Within GGA-PBE, ZrSi3C3Sn (space group P3m1, #156) (remark: doubtful: it includes the strain energy of another functional's geometry) is found to have a ΔE_f of 0.32 eV per atom. Within DFT-LDA, ordered Hf0.5Ti0.5O2 (space group Cmmm, #65) is found to have a ΔE_f of -3.66 eV per atom. In the lab, HfTiO4 (orthorhombic alpha-PbO2 type, disordered, Pbcn) shows a formation enthalpy of -2034 kJ/mol, or -3.513 eV/atom (powder, 298 K, oxide-melt solution calorimetry with tabulated oxide enthalpies). Zr6VTe2 (space group P-62m, #189) was studied in SevenNet-0 (machine-learned potential), where its ΔE_f equals -0.47 eV per atom. CaPbHf2O6 (space group Amm2, #38) was studied in GGA-PBEsol, where its ΔE_f equals -3.05 eV per atom.